Calculated properties

Calculations on In4YN5 [I4/m] ((001) in-plane biaxial strain of -0.75%) with r2SCAN meta-GGA yield a hole mass (harmonic mean over directions) of 0.594 m_e, an energy relative to the unstrained cell of 1.663 meV/atom and a mean in-plane stress, positive in tension of -2.532 GPa.

With DFT (PBEsol), we obtain for ordered AlSb0.5As0.5 [Ima2] a volume of 26 Å³ per atom.

With DFT (PBE), we obtain for OsRuAs4 [P2/m] (+0.75% uniaxial strain along [001]) a lattice constant a of 5.465 Å, a lattice constant b of 3.029 Å, a lattice constant c of 6.293 Å, a density of 9.420 g/cm³, a mean distance to the nearest neighbour of 2.477 Å and a shortest distance from As to its first shell of neighbours of 2.475 Å.

Experiment gives AlAs (F-43m) a band gap of 2.16 eV (approximate). With HSE06 hybrid DFT, we obtain for B3 aluminum arsenide a theoretical band gap of 2.2 eV.

With GFN1-xTB (tight binding), we obtain for zinc-blende gallium arsenide [F-43m] (-1% strain applied along the [001] axis) an energy relative to the unstrained cell of 0.399 meV/atom and a uniaxial stress, positive in tension of -0.535 GPa.

With DFT-LDA, we obtain for InSe [Pnnm] (started as Pnnm) a volume of 25 Å³ per atom.

Calculations on InNi2Sb [Pmma] (+1% strain applied along the [001] axis) with PET-OMat-S (machine-learned potential) yield a volume of 18 Å³ per atom.

Calculations on AlB6N7 [Fmm2] with PBE+D3(BJ) yield a volume of 9 Å³ per atom.

Calculations on Al5GaP6 [Pm] with DFT (PBE) (remark: doubtful: it includes the strain energy of another functional's geometry) yield a formation energy of -0.6 eV per atom.

In the lab, ZnF2 (P42/mnm) at ambient pressure shows a volume of 11.56 Å³/atom (diffraction). Calculations on rutile zinc fluoride (under 2.5 GPa) with PET-OMAD-S+D3(BJ) (machine-learned potential) yield a volume of 11 Å³ per atom.

With PET-OMAD-S (machine-learned potential), we obtain for AlSc2Y2N5 [I4/mmm] an elastic constant C44 of 127.6 GPa, a Poisson's ratio (Hill average) of 0.193, a longitudinal speed of sound in a polycrystal of 8.476 km/s, a transverse speed of sound in a polycrystal of 5.226 km/s and an elastic Debye temperature of 747.7 K.

Experiment gives unstrained SnCs2Br3I3 (cubic, Fm-3m) a band gap of 1.43 eV. With GLLB-SC, we obtain for SnCs2Br3I3 [R3m] ((11-20) in-plane biaxial strain of -2%) a theoretical smallest direct gap of 1.451 eV.

When H2PbAlO2F3 (P-1) is measured, a = 6.27, b = 6.821, c = 5.057 Å (X-ray diffraction, on the paper's own axes). When unstrained H2PbAlO2F3 (artroeite, P-1) is measured, the density is 5.47 g/cm³ (single crystal, X-ray cell). With DFT (PBE), we obtain for H2PbAlO2F3 [P-1] (+1.2% biaxial strain in the (001) plane) a lattice constant a of 5.108 Å, a lattice constant b of 6.551 Å, a lattice constant c of 6.892 Å, a density of 5.112 g/cm³, a mean distance to the nearest neighbour of 1.502 Å and a shortest distance from O to its first shell of neighbours of 0.981 Å.

With DFT (PBEsol), we obtain for δ2-molybdenum mononitride ((0001) in-plane biaxial strain of +1%) a strain normal to the (0001) plane of -0.587 %.

With PBE+U, we obtain for Gd3K2CsF12 [Cm] a volume of 17 Å³ per atom.

Calculations on a 2D sheet of Ge2NBr with DFT (PBE) yield an electron affinity of 4.1 eV.

With DFT (PBEsol), we obtain for ordered Sc0.25In0.25Al0.5N [Pm] ((100) plane strained biaxially by +1.5%, remaining dimensions unchanged) a mean distance to the nearest neighbour of 1.964 Å, a shortest distance from Sc to its first shell of neighbours of 2.082 Å and a longest distance from Sc to its first shell of neighbours of 2.166 Å.

With DFT (PBE), we obtain for indium fluoride (InF3) [Pnma] an electron effective mass of 0.37 electron masses.

Calculations on InAuB2C2 [P-3m1] (on the lattice of LiAuB2C2) with rev-vdW-DF2 yield a density of states within about 0.2 eV of the Fermi level of 0.194 states/eV per atom.

With PET-OMat-S (machine-learned potential), we obtain for a sheet of GeSe (-2% biaxial strain in its plane) (remark: doubtful: it relaxed to a cell whose proportions differ from the given one's by over 8%; without LO-TO splitting) a highest zone-center phonon of 227 cm⁻¹.

With DFT (PBE), we obtain for Mo2TiN3 [P-3m1] (+2.25% shear, axes [0001] and [11-20]) a mean distance to the nearest neighbour of 2.135 Å, a shortest distance from Mo to its first shell of neighbours of 2.156 Å and a longest distance from Mo to its first shell of neighbours of 2.209 Å.

Calculations on WSiC2 [P63mc] ((0001) in-plane biaxial strain of -3%) with DFT (PBEsol) yield a volume of 11 Å³ per atom.

Calculations on CoSmCaO4 [Cmc21] with PBE+U yield a formation energy of -2.8 eV per atom.

Calculations on In3GaN4 [P3m1] (+1% biaxial strain in the (0001) plane) with GFN1-xTB (tight binding) yield an energy relative to the unstrained cell of 1.405 meV/atom and a mean in-plane stress, positive in tension of 1.380 GPa.